Simulation summary

LaH2F in P6/mmm by LDA → calculated energy gap 1.7 eV
Cu2O in Pn-3m by GW (G0W0@LDA) → calculated energy gap 1.3 eV; vs lab value: band gap = 2.0 eV (cuprite)
BaSrLaRuO6 in R3, -1.5% biaxial strain in the (0001) plane by HSE06@PBE → calculated energy gap 2.3 eV
Ta2Mo2S5Se3 in Pm, -1% biaxial strain in the (001) plane by PBE+D3(BJ) → calculated energy gap 0.0 eV
Ga7Te10 in R32, +2.4% uniaxial strain along [1-100], other dimensions held by HSE06@PBE → calculated energy gap 1.6 eV
Hf3ZrO8 in P-42m, +0.5% biaxial strain in the (001) plane by PW91 → calculated energy gap 4.3 eV
ReWTe4, sheet by LDA → calculated energy gap 0.0 eV
CeNi2SiGe in I4mm, +1.12% shear strain between [001] and [110] by PBE → calculated energy gap 0.0 eV
CsCl-type rubidium iodide in Pm-3m by r2SCANh → calculated energy gap 4.9 eV; vs lab value: RbI (rocksalt, Fm-3m): band gap = 6.1 eV
CdZnO2 in P-4m2, +0.75% uniaxial strain along [100] by revPBE+D3 → calculated energy gap 0.2 eV
SnCdO2 in Cmc21 by PBEsol0 → calculated energy gap 1.8 eV
Cs2PdF6 in Fm-3m, -1% uniaxial strain along [111] by SCAN → calculated energy gap 2.9 eV
KNbSe3 in R3m by revPBE → calculated energy gap 0.2 eV
zinc-blende GaN in F-43m by GW (G0W0@PBE) → calculated energy gap 2.9 eV; vs lab value: band gap = 3.3 eV (zincblende, extrapolated to 0 K)
CaCdZnS3 in P3m1, +2% biaxial strain in the (0001) plane by HSE06 → calculated energy gap 2.4 eV
Li2GeO3 in Cmc21 by HSE06@PBE → calculated energy gap 5.6 eV; vs lab value: optical gap = 6.0 eV
Mg2CdSnO4 in Pm by GW (G0W0@PBEsol) → calculated energy gap 1.5 eV
NaAg2PS4 in I-42m, -3.6% uniaxial strain along [001] by GLLB-SC → calculated energy gap 3.3 eV
TiTaNb5N7 in Cm by SCAN → calculated energy gap 0.0 eV
VCr2N3 in R32, on the lattice of VW2N3 by AM05 → calculated energy gap 0.0 eV
CdHgZn6S8 in P3m1, +6.75% shear strain between [11-20] and [1-100] by GLLB-SC → calculated energy gap 1.8 eV
WNb4C5 in R-3m by PW91 → calculated energy gap 0.0 eV
NiAs-type nickel bismuthide in P63/mmc, -0.8% biaxial strain in the (11-20) plane by LDA → calculated energy gap 0.0 eV; vs lab value: unstrained NiBi (B8_1, P63/mmc): band gap = 0 eV (a metal, no gap)
Ni4GeSi3 in Pm, -1.6% biaxial strain in the (001) plane by PBE → calculated energy gap 0.0 eV
CdZnS2 in P-4m2, +0.5% biaxial strain in the (110) plane by GW (G0W0@PBE) → calculated energy gap 2.2 eV
AgNO3 in R3m by HSE06@PBE → calculated energy gap 3.5 eV
cubic double perovskite barium yttrium niobate by HSE06@PBE → calculated energy gap 4.9 eV; vs lab value: band gap = 3.8 eV (powder, diffuse reflectance)
HfWZn6 in P4/mmm by PBE → calculated energy gap 0.0 eV
Hg4SSeTe2 in P-42m by r2SCAN0 (remark: doubtful: the run may have ended in a false, metastable or unconverged electronic or spin state) → calculated energy gap 0.5 eV
Ta3Nb4Ru7 in P4mm by PBEsol → calculated energy gap 0.0 eV
lead bromoiodide (PbIBr) in P4/nmm by HSE06@PBE → calculated energy gap 2.2 eV
zinc-blende GaAs in F-43m, -3% uniaxial strain along [001], other dimensions held by HSE06@PBE → calculated energy gap 0.9 eV; vs lab value: unstrained GaAs (F-43m): band gap = 1.43 eV (bulk)